Calculated properties

Measurements on AlNi (Pm-3m) find a shear modulus of 71.5 GPa (polycrystal, 295 K) and a Young's modulus of 184 GPa (293 K). Calculations on β-AlNi with r²SCAN yield a modulus of rigidity (G) of 84 GPa and a Young's modulus of elasticity of 218 GPa.
Calculations on BaCa2O3 (P3) with r²SCAN yield a formation energy of -3.00 eV per atom.
With r²SCAN, we obtain for triclinic Y₈Si (P1̄, No. 2) a formation energy of -0.18 eV per atom.
In experiments on SnF2 (monoclinic, C2/c), the formation enthalpy is -649 kJ/mol. With r2SCAN+rVV10, we obtain for SnF2 (C2/c) (no spin) a formation energy of -2.44 eV per atom.